{"formula": "orthorhombic BaY2O4", "sg": "Pnma", "case": "site: Ba", "xc": "an estimate of Ce³⁺'s light (r²SCAN+U ΔSCF and a learned potential's force constants, scaled to measurement)", "estimated Ce³⁺ 5d–4f photoluminescence (PL) energy [eV]": 2.78}
{"formula": "orthorhombic Fe2Co3Si", "sg": "Cmmm", "xc": "r2SCAN", "shear modulus μ [GPa]": 118, "elastic modulus [GPa]": 298}
{"formula": "tetragonal Zr2Co2Ga", "sg": "P4/mbm", "xc": "r2SCAN", "mass density [g/cm3]": 7.56, "formation energy ΔEcp relative to the most competing phases [meV per atom]": 78, "energy of cohesion [eV/atom]": 5.10, "DOS at EF [per eV per atom]": 0.73}
{"formula": "BaTm2Se4", "sg": "Pnma", "xc": "r²SCAN+rVV10", "bulk modulus K [GPa]": 60}
{"formula": "orthorhombic Ba3Al2Sn2", "sg": "Immm", "xc": "r2SCAN", "shear modulus μ [GPa]": 22, "elastic modulus [GPa]": 54}
{"formula": "SrWN3", "sg": "P21/c", "xc": "r2SCAN", "bulk modulus K [GPa]": 80}
{"formula": "orthorhombic WMoB", "sg": "Fmmm", "xc": "r2SCAN", "enthalpy of formation [eV/atom]": -0.30}
{"formula": "tetragonal ZrPd2Cu", "sg": "I4/mmm", "xc": "r2SCAN", "shear modulus μ [GPa]": 63, "elastic modulus [GPa]": 169}
{"formula": "Zr2MnFe3", "sg": "P63/mmc", "case": "(0001) surface", "xc": "r2SCAN", "E_surf [J m-2]": 2.19}
{"formula": "cubic ThAu2In", "sg": "Fm-3m", "lab value": "volume 22.09 Å³/atom (diffraction)", "xc": "r2SCAN", "volume per atom [Å³/atom]": 22.8}
{"formula": "rhombohedral K4Sn2Si3O12", "sg": "R-3c", "xc": "evGW0 from r²SCAN", "minimum vertical QP gap in eigenvalue-only self-consistent GW with fixed W (evGW0) [eV]": 6.51}
{"formula": "In2Te2Se", "sg": "Cc", "xc": "r²SCAN+rVV10", "mass density [g/cm3]": 5.50, "formation energy ΔEcp relative to the most competing phases [meV per atom]": 11, "energy of cohesion [eV/atom]": 3.08}
{"formula": "tetragonal NiSi3P4", "sg": "I-42m", "lab value": "volume 17.22 Å³/atom (diffraction)", "xc": "r²SCAN+rVV10", "volume per atom [Å³/atom]": 17.2}
{"formula": "tetragonal Pt5AgSi", "sg": "P4/mmm", "xc": "PBEsol", "mass density [g/cm3]": 17.16, "formation energy ΔEcp relative to the most competing phases [meV per atom]": 56, "DOS at EF [per eV per atom]": 0.77}
{"formula": "triclinic FeW7(P2O7)8", "sg": "P-1", "xc": "r²SCAN+U", "site magnetic moment (max.) [Bohr magnetons]": 4.13, "volume magnetization μ0M [T]": 0.09, "energy change from FM to the most stable non-FM ordering [meV per magnetic atom]": -1}
{"formula": "monoclinic In4Se3S2", "sg": "P2_1/m", "xc": "r²SCAN+rVV10", "calculated energy band gap [eV]": 0.74}